Computed values

| formula | symmetry | case | experiment | method | remark | result |
|---|---|---|---|---|---|---|
| Cl_O in amorphous In-Ga-Zn-O (In:Ga:Zn = 1:2:1) | - | E<sub>F</sub> = E<sub>C</sub>, μ = ½E(Cl<sub>2</sub>) and ½E(O<sub>2</sub>), site with original d(O–Ga) = 1.85 Å, d(O–Zn) = 1.94 Å, d(O–In) = 2.27 Å | - | r2SCAN meta-GGA | a learned potential made the glass; not checked against measurements; one site in one model; in a larger cell the conduction band may take its electrons | E^f (q = -1) 2.67 eV |
| Si | - | antimony-fluorine pair (Sb<sub>Si</sub>–F<sub>i</sub>), defect charge 0, point group C3v | - | r2SCAN meta-GGA | - | F-Si bond distance at the defect in the 64-site cell with one k-point 1.750 angstrom; net integrated spin magnetization 0 Bohr magnetons |
| AlMe2(OiPr) adsorbed on amorphous SiO2 with 4.1 OH per nm² | - | coverage 0.69 per nm², intact | - | ωB97M-V//r²SCAN+rVV10 | the same calculation in r2SCAN+rVV10 missed its lab check; one small patch, and a learned potential made the glass; counts from the monomer, though the vapour can be largely dimers; the surface is metastable, as it has a lower form; at best metastable, as a reacted form is lower in r2SCAN+rVV10 | adsorption energy, negative when adsorption is favourable -1.93 eV |
| HF/monolayer WSe<sub>2</sub>, freestanding | - | associative (non-dissociative) adsorption at 0.66 nm⁻² | - | r²SCAN+rVV10 | - | minimum H-bond length, adsorbate F-H···Se (H···acceptor distance) 2.42 angstrom; largest F-H bond length change, adsorbed minus free molecule 0.009 angstrom |
| CH<sub>3</sub>CH* + O* → CH<sub>2</sub>CH* + OH* on Pt(111) | - | - | - | optB88-vdW//rev-vdW-DF2 | not checked against measurements | energy change of the surface reaction, each species adsorbed on its own -0.16 eV |
| gas-phase ligand exchange Ru(CH3)Cp(CO)2 + AlH3 → RuHCp(CO)2 + AlH2(CH3) | - | - | - | PBE0-D3(BJ)//ωB97X-D3(BJ) | not checked against measurements | H(products) − H(reactants) at 298 K -74.1 kJ/mol |
| clean Mo(110) | - | C atom (in CH3; bonded to 3 H, and to 3 Mo of the surface) of reacted SiMe3(NMe2) (split into C4H12NSi (on Mo) and CH3 (on Mo)), surface coverage 0.89 nm⁻² | - | PBEsol ΔSCF on r²SCAN+rVV10 geometries | not checked against measurements; other products may be lower | C 1s core-electron binding energy shift (ΔCEBE) from C with 3 H and one Si as bonded neighbours in an isolated DMATMS molecule, adsorbate-free work function added -0.66 eV |
| first transition state in the aqueous oxidation of the Si-H bond of Si(GeH3)3-H (a cluster model of SiGe) by HO2⁻ | - | 3 further explicit waters, etchant at 1 mol/L, multistep oxidation; at this point: Si-O forms | - | B3LYP-D4/C-PCM | - | Si–H distance to the leaving group 1.531 angstrom; unsigned wavenumber of the imaginary mode 81 cm⁻¹; d(Si–O) of the forming bond 2.277 angstrom; entering group–reaction centre–leaving group angle 177 deg |
| Hf(NEtMe)4 adsorbed on bare Cu(111) | - | associative (non-dissociative) adsorption at 0.67 nm⁻² | - | rev-vdW-DF2 | the same calculation in r2SCAN+rVV10 missed its lab check | adsorption energy, negative when adsorption is favourable -1.39 eV |
| InGaZnO<sub>4</sub> (amorphous) | - | O atom (bonded to 1 In and 2 Ga; 2.72 Å from the defect) at an O vacancy (charge +2; the missing O was bonded to 2 In and 1 Ga; nearest metals Ga at 2.1 Å, In at 2.5 Å, In at 2.5 Å, Ga at 2.6 Å and Ga at 3.3 Å) | - | LAK on r²SCAN geometries | such values missed their lab check; a learned potential made the glass | ¹⁷O quadrupolar coupling constant C_Q 4.82 MHz |
| GeHf<sub>2</sub> | I4/mcm | - | a = 6.595 Å (polycrystal, powder X-ray diffraction) | r2SCAN meta-GGA | - | a-axis length 6.603 angstrom; length of lattice vector c 5.282 angstrom |
| interstitial H at the metastable form of the coincidence interface of NiAl(110) with N-terminated wurtzite AlN(000-1) | - | one solute atom per 0.93 nm², matched at 8:11 surface cells, rotated by 12.4°, AlN strained by 3.7% and -2.7% | - | RPBE | the same calculation in r2SCAN missed its lab check; an idealized interface, with no sites tried inside the AlN; the clean interface may be only metastable; the conductor would break within itself first; the fracture surfaces are metastable; includes a transfer of charge that parted faces wouldn't have | ΔW<sub>sep</sub> per solute atom (Rice-Wang), solute on the AlN fracture surface, negative for embrittlement -2.44 eV |
| bare monoclinic HfO2(-111) | - | Cl atom (in Cl2Hf; bonded to Hf, and to Hf of the surface) of the adsorbed product of the step HfCl3* → HfCl2* + Cl* (earlier: HfCl4 dissociates at its bond to Cl), coverage 0.76 per nm² | - | PBEsol ΔSCF on r²SCAN+rVV10 geometries | its lab check passed, but had no case like this; the product may have lower forms | binding energy E<sub>b</sub> of the chlorine 2p3/2 level with respect to the vacuum level of the surface without adsorbates (calibrated to one measured line) 203.80 eV |
| oxygen interstitial (O_i) in amorphous Ga-Zn oxide with Ga:Zn = 1:5 | - | site where the 0 charge state forms a peroxide anion, each O coordinated to two Zn, at 1.93 and 2.08 Å for one O and 1.94 and 1.98 Å for the other | - | HISS | a learned potential made the glass; not checked against measurements, and a related check on crystals missed; a single hole may be bound too weakly; one site in one model; a lower form of another sort isn't counted | acceptor level (0/-) below E<sub>c</sub> 0.82 eV; acceptor level (0/-) above E<sub>v</sub> 2.57 eV |
| otherwise H-covered Ge(001)-2×1, with its top layer of Si | - | band of the rock of SiH2 bonded to two Ge (one mode per cell) at the reacting site before the step Cl* + H* → HCl(g) (with both atoms from the first of two neighbouring top atoms that aren't dimerised (SiH-Cl and SiH-H); each site atom also has an outer H), in-plane cell area of 2.6 nm² | - | DFT (PBEsol) | - | harmonic wavenumber 355 cm⁻¹ |
| gaseous SiOF | - | name: fluorooxosilicon | - | PBE0-D3(BJ)//ωB97X-D3(BJ) | - | adiabatic ionization energy 10.23 eV |
| oxygen interstitial (O_i) in amorphous In-Ga oxide with In:Ga = 1:1 | - | at a site where it rests at charge 0 as a peroxide ion, with O bonded to In at 2.17 Å, In at 2.19 Å, and O bonded to Ga at 1.96 Å, Ga at 2.20 Å, In at 2.29 Å | - | HSE06 hybrid DFT | a learned potential made the glass; not checked against measurements, and a related check on crystals missed; a single hole may be bound too weakly; one site in one model | acceptor level (0/-) below E<sub>c</sub> 0.46 eV; double acceptor level (-/2-) below E<sub>c</sub> 1.51 eV; acceptor level (0/-) above E<sub>v</sub> 2.38 eV; double acceptor level (-/2-) above E<sub>v</sub> 1.32 eV |
| hydroxylated bixbyite In2O3(111), with 3.4 bridging OH per nm² | - | S atom (in C2H5S; bonded to C, and to 2 In of the surface) of the adsorbed product of the step OH* + EtSH → SEt* + H2O, coverage 0.56 per nm² | - | HSE06 ΔSCF on r²SCAN+rVV10 geometries | its lab check passed, but had no case like this; the product may have lower forms | binding energy E<sub>b</sub> of the sulfur 2p3/2 level with respect to the vacuum level of the surface without adsorbates (calibrated to one measured line) 166.14 eV |
| α-Al2O3 | R-3c | Y on Al's site, charge +1, spin 1/2, about C1 symmetry, nucleus: O with 3 Al at 1.88 to 1.99 Å, with the most spin | - | DD-PBE0 on HSE06 geometries | - | Fermi contact hyperfine coupling a<sub>iso</sub> of ¹⁷O -50.1 MHz; anisotropic ¹⁷O hyperfine coupling constant b (A∥ = a + 2b) -112 MHz; C<sub>Q</sub>(¹⁷O) -12.2 MHz; spin density integrated over the atom's Voronoi cell 0.699 electrons |
| zinc blende Si<sub>0.5</sub>Ge<sub>0.5</sub> | - | substitutional sulfur on the silicon site (SSi), an ordered alloy, charge +2, atom: Ge with 3 Si at 2.41 Å and 1 S at 2.51 Å, 2.5 Å from the defect | - | HSE06 ΔSCF on r²SCAN geometries | such values missed their lab check; one k-point can split like atoms by about 0.3 eV | Ge 2p XPS chemical shift relative to the defect-free host 1.31 eV |
| wurtzite AlN alloyed with Zn and Hf at 16.7% and 16.7% of the cation sites, respectively | - | (0001) film, equibiaxial strain +2%, one SQS realization, cell contents Al<sub>32</sub>Zn<sub>8</sub>Hf<sub>8</sub>N<sub>48</sub> | - | r2SCAN meta-GGA | not checked against measurements | a-axis lattice parameter 3.283 angstrom; unit-cell dimension along the c axis 4.969 angstrom |
| RuAl | Pm-3m | free-standing 0.81 nm diameter [111] nanowire, 20 atoms per repeat, as Al10Ru10 | - | PBEsol on rescaled r²SCAN geometries | not checked against measurements | energy per atom relative to the bulk crystal at 0 K 1.161 eV per atom; effective surface energy γ<sub>eff</sub> at 0 K (excess energy per nominal area) 2.85 J/m² |
| β-phase ZrF<sub>4</sub>(-111) | - | reaction Zr* + F* + HNMe2(g) → Zr(NMe2)* + HF(g) at a top Zr atom (originally bonded to 6 F), surface area of 1.80 nm² per cell | - | HSE06-D3(BJ)//r²SCAN+rVV10 | not checked against measurements | reaction energy of the ligand uptake step 0.73 eV |
| baddeleyite (O<sub>2</sub>Zr) | - | hydrogen interstitial (H<sub>i</sub>), 0 charge state, S = 1/2, symmetry close to C1 | - | DD-PBE0 on HSE06 geometries | this charge is never the stable one | summed spin population Σρ(H) 0.01 electrons; summed spin population Σρ(O) 0.30 electrons; summed spin population Σρ(Zr) 0.69 electrons |
| NiSi | Pnma | N atoms dispersed at random in the lattice interstices, 6.2 defects per 100 lattice sites | - | DFT (PBEsol) | a cell changed shape, which a film might not allow | RMS atomic displacement from lattice sites 0.17 angstrom; largest principal strain against the perfect crystal at equal volume (in any cell, uncertain by up to 2 points) 6.1 %; mean coordination number (CN) of an interstitial with Si atoms 2; mean coordination number (CN) of an interstitial with Ni atoms 3 |
| CH<sub>2</sub>C(O)CHC(CH<sub>2</sub>)O adsorbed on the Ru(0001) surface precovered with 3.9 × 10^14 CO/cm² | - | in-plane cell area 1.02 nm² | - | r²SCAN+rVV10//rev-vdW-DF2 | the same calculation in rev-vdW-DF2 missed its lab check on clean surfaces | E<sub>form</sub> (ref. CH<sub>4</sub>(g), H<sub>2</sub>O(g), H<sub>2</sub>(g)) 4.24 eV; change in adsorption energy relative to the clean surface (positive = weaker binding) 0.23 eV |
| fluorosilicate glass (SiOF) with 7% F (modelled as Si36F8O68) | - | reaction Si-O + H2 → Si-H + H-O of one molecule with one Si-O bond, at one 1.62 Å bond picked as typical, with the attacked Si bonded to 4 O, and the leaving O to 2 Si at an angle of 150° to the bond, with the molecule beside it, before it reacts | - | r²SCAN+rVV10 | the glass is a bond-switching model | distance of the departing oxygen atom from the attacked silicon atom 1.62 angstrom; separation between the Si under attack and the incoming molecule's attacking H 4.25 angstrom; d(H_attacking–H_transferred) 0.75 angstrom; d(O_leaving–H_transferred) 5.39 angstrom |
| Rh | Fm-3m | Rh vacancy | - | r²SCAN + dilute-defect thermodynamics with r²SCAN vibrations | this method missed its lab check on diffusion in compounds, but not in pure metals | log10 of the equilibrium defect concentration per lattice site at 400 °C -12.5 |
| gaseous W(SiMe3)F5⁻ | - | doublet, anion of: pentafluoro(trimethylsilyl)tungsten | - | ωB97X-D3(BJ) | - | distance between W and Si 2.548 angstrom; distance from the W centre to the nearest ligand F atom 1.866 angstrom; max. central atom-ligand distance d(W-F) 1.955 angstrom; narrowest F–W–F angle 79 deg; maximum F-W-F angle 170 deg; smallest angle between W–F and W–Si bonds at the same W atom 74 deg |
| Ir(CF<sub>3</sub>C(O)CC(CF<sub>3</sub>)O) fragment adsorbed on the (111) surface of iridium | - | - | - | RPBE//rev-vdW-DF2 | the same calculation in rev-vdW-DF2 missed its lab check | formation energy relative to Ir(s), H<sub>2</sub>O(g), CH<sub>4</sub>(g), HF(g) and H<sub>2</sub>(g) 13.71 eV |
| the gas-phase reaction [InMe]2 → 2 InMe | - | - | - | r²SCAN-D4//PBE0-D3(BJ) | - | Δ<sub>diss</sub>H(298 K) 47.5 kJ/mol |
| non-polar orthorhombic (Pbcn) HfO2 with Mn on 6.25% of the cation sites and compensating vacancies on 3.12% of the O sites | - | stress-free, one quasi-random Hf30Mn2O62 cell | - | HSE06 on r²SCAN+rVV10 geometries | not checked against measurements | highest occupied electronic level measured from that of the polar Pca2_1 structure, with energies lined up at the anions 0.15 eV; CBM relative to the polar Pca21 phase's CBM, anion-aligned -0.03 eV |